According to HSE06@PBE, CaLaInO4 (space group I4mm) has a calculated energy band gap of 4.29 eV.
According to DFT (PBE), Ti13Ta9Ni8 (space group R3m) has a max. atomic spin moment ms of 0.000 μB.
At the PET-OMAD-S (machine-learned potential) level, Li8GeO6 (space group P6_3cm) shows a cell volume per atom of 9.3 A^3/atom. Experimentally, it has a volume of 9.37 Å³/atom (diffraction).
At the DFT-LDA level, Na2ClF (space group P4/mmm) shows a Voigt–Reuss–Hill shear modulus of 22.37 GPa, a polycrystalline Young's modulus (Hill) of 56.26 GPa, an elastic stiffness c11 of 70.17 GPa, an elastic stiffness c12 of 32.84 GPa and an elastic stiffness c13 of 13.39 GPa.
At the DFT-LDA level, Sc3YAl2N6 (space group C2/m) shows a calculated direct band gap of 0.350 eV.
According to r2SCAN meta-GGA, Ti3NbN4 (space group Pm-3m) has a DOS near EF (about ±0.2 eV) of 0.433 states/eV per atom.
At the PBE+D3 level, InAl2Sb3 (space group P3m1) (+1% uniaxial strain along [0001]) shows a cell volume per atom of 32.0 A^3/atom.
According to DFT (PBE), hafnium germanate (space group P-4m2) (remark: doubtful) has a lowest optical-branch frequency at the BZ center (negative for an imaginary mode) of -47.25 cm⁻¹, an average ε∞ of 5.878 and a n_avg (long-wavelength limit, mean over directions) of 2.425.
According to SevenNet-0 (machine-learned potential), Pt10GaAlP2 (space group Pmmm) has a Voigt–Reuss–Hill shear modulus of 31.84 GPa, a polycrystalline Young's modulus (Hill) of 91.15 GPa, a Poisson's ratio (Hill) of 0.431, an aggregate compressional wave velocity VP of 4.026 km s⁻¹, a transverse sound velocity vt of the polycrystalline aggregate of 1.401 km s⁻¹ and a θD from elastic constants of 190.5 K.
According to rev-vdW-DF2, In2SbCl (space group P-6m2) has a unit cell dimension a of 3.785 Å, a c of 20.58 Å, a ρ of 5.031 g/cc and a mean nearest-neighbour distance of 2.842 Å.
According to r2SCAN meta-GGA, Cs2SBrF6 (space group Fm-3m) has a formation energy of -1.98 eV per atom.
At the DFT (PBEsol) level, Cu3Au-type TiPt3 (biaxially strained by -2.4% in the (001) plane) shows a lowest optical-branch frequency at the BZ center (negative for an imaginary mode) of 90.88 cm⁻¹.